First-principles data

CdZn3Se4 (P-4m2); DFT-HSE06; lattice constant a 4.097 Å; lattice constant c 11.69 Å; density 5.285 g/cm³; mean distance to the nearest neighbour 2.497 Å
BaNi$_2$Si$_2$N (I4/mmm); vdW-DF3-opt2; volume 16 Å³ per atom
Fr2Mn2BrCl5 (Amm2); DFT-HSE06 (remark: not the ground state); mean distance from Br to its 2 nearest neighbours 2.719 Å
MgZn$_3$Se$_3$Te (Amm2), ε$_{biax}$ = +3% in the (001) plane, all other strains zero; DFT-PBEsol; theoretical smallest direct gap 0.990 eV
Pt$_6$Te$_3$Se (R3); DFT-HSE06; lowest optical phonon at the zone centre (negative if imaginary) 51.83 cm⁻¹
BeZnSn2As4 (I-4); MACE-MPA-0 (machine-learned potential); volume 24 Å³ per atom
ThNBr (P4/nmm); DFT-r2SCAN; lowest optical phonon at the zone centre (negative if imaginary) 69.66 cm⁻¹
TlSnI3 (#148); HISS; theoretical band gap 3.1 eV
CuC$_2$As$_3$ (Cmcm); HSE06+D3(BJ); volume 15 Å³ per atom
Ca$_2$Pd$_2$Cd (Immm); DFT-PBEsol; resistivity at 300 K 8 μΩ cm
Ba$_3$In$_2$P$_4$ (C2/c); DFT (LDA) (remark: doubtful: it includes the strain energy of another functional's geometry); formation energy -0.8 eV per atom
MgZnSn2As4 (I-4); LC-ωPBE; volume 25 Å³ per atom
YAu5 (P-62m); HISS; volume 19 Å³ per atom
RuPt$_2$AgAl$_2$ (P-4m2); r²SCAN+SOC; volume 17 Å³ per atom
ZrNi2Si2 (I4/mmm); DFT (LDA); volume 13 Å³ per atom [expt.: volume = 13.61 Å³/atom (diffraction)]
Mg2BeHgTe4 (P-42m); r²SCAN+D3(BJ); formation energy -0.6 eV per atom
infinite-layer CaCuO$_2$; MS2; density of states within about 0.2 eV of the Fermi level 0.172 states/eV per atom; mean Fermi velocity 6.861 10⁵ m/s
CoSnF6 (R-3); DFT-PBEsol (remark: without LO-TO splitting); highest zone-center phonon frequency 548 cm⁻¹
Ba$_2$LaTaS$_6$ (R-3); r²SCAN+D3(BJ); theoretical band gap 1.5 eV
BaPO$_3$ (R3m); r²SCAN+D4 (remark: doubtful); hole mass (harmonic mean over directions) 6.575 m_e
NaLuPo$_2$ (R-3m), uniaxial strain ∥ [11-20]: +0.8%; DFT-HSE06; theoretical smallest direct gap 2.036 eV
K$_2$ZrWO$_6$ (Fm-3m); DFT-PBEsol; volume 13 Å³ per atom
Hf$_2$NSe (R3m); DFT-r2SCAN; resistivity times mean free path, ρλ (in the basal plane) 11.43 10⁻¹⁶ Ω m²; resistivity times mean free path, ρλ (along c) 9.195 10⁻¹⁶ Ω m²
InGaBi$_2$S$_2$ (Cm), +2.25% [001]/[010] shear strain; DFT (LDA); theoretical smallest direct gap 0.276 eV
MgZrSe$_2$ (P6$_3$/mmc); DFT-r2SCAN; lattice constant a 3.737 Å; lattice constant c 13.38 Å; density 5.611 g/cm³; mean distance to the nearest neighbour 2.711 Å
Rb$_4$SSe (P4/mmm); MS-B86bl; formation energy -1.0 eV per atom
InAl4Sb5 (Imm2); DFT-PBEsol; bulk modulus 51 GPa
CaZn$_2$P$_2$ (P-3m1), uniaxial strain ∥ [11-20]: +1.5%; optB88-vdW; volume 20 Å³ per atom [expt.: unstrained CaZn2P2 (P-3m1): volume = 19.31 Å³/atom (diffraction)]
Ti$_3$MoCu$_2$ (P4/mmm); PET-OMat-S (machine-learned potential); elastic constant C44 37.99 GPa; Poisson's ratio (Hill average) 0.367; longitudinal speed of sound in a polycrystal 5.215 km/s; transverse speed of sound in a polycrystal 2.387 km/s; elastic Debye temperature 324.4 K
Na$_2$MgHgF$_6$ (R3); PET-MAD-S 1.6 (machine-learned potential); lowest optical phonon at the zone centre (negative if imaginary) 97.16 cm⁻¹
Sr$_3$La$_3$P$_3$Te$_2$Se (Cm); DFT-r2SCAN; static dielectric constant 18
Cd3ZnTe4 (P3m1); HISS; volume 33 Å³ per atom